Calculated properties

Within PET-OMat-S+D3(BJ) (machine-learned potential), W₃MoS₈ in Imm2, orthorhombic ((010)-plane biaxial strain: +2%) is found to have a volume of 18.2 Å³/atom.
Within GFN1-xTB (tight binding), SnCSi₆ in P-42m, tetragonal (+1.5% uniaxial strain parallel to [001]) is found to have a volume of 19.8 Å³/atom.
Experiment gives WO3 (P21/c) a volume of 13.24 Å³/atom (diffraction). Within PET-OMat-S (machine-learned potential), monoclinic WO₃ in P2₁/c, monoclinic (remark: doubtful) is found to have a volume of 14.3 Å³/atom.
Ni2In-type Cu₂In (at a pressure of 2.5 GPa) was studied in PET-OMat-S (machine-learned potential), where its volume equals 15.0 Å³/atom.
Within PBE, Ge₃Sn in P-4m2, tetragonal ((100)-plane biaxial strain: -1%) is found to have a volume of 26.5 Å³/atom.
Within PET-OMat-S (machine-learned potential), MnFePdNi9 in P4mm is found to have a volume of 11.4 Å³/atom.
Within SevenNet-l3i5 (machine-learned potential), SrPbSnTiO₆ in I-4, tetragonal is found to have a volume of 13.2 Å³/atom.
Within r2SCAN, Zn₂SeS in P-4m2, tetragonal is found to have a volume of 21.1 Å³/atom.
Within PBEsol, Y₄In₄AlGaN₁₀ in Pm, monoclinic is found to have a volume of 12.5 Å³/atom.
Within LDA, Al₂CO in P-6m2, hexagonal is found to have a volume of 10.2 Å³/atom.
Ag₅FeGe₂O₈ in C2, monoclinic was studied in PBE+U, where its volume equals 15.2 Å³/atom.
Experimentally, ZnSe (F-43m) has a volume of 22.55 Å³/atom (diffraction). Within r2SCAN, ZnSe is found to have a volume of 22.8 Å³/atom.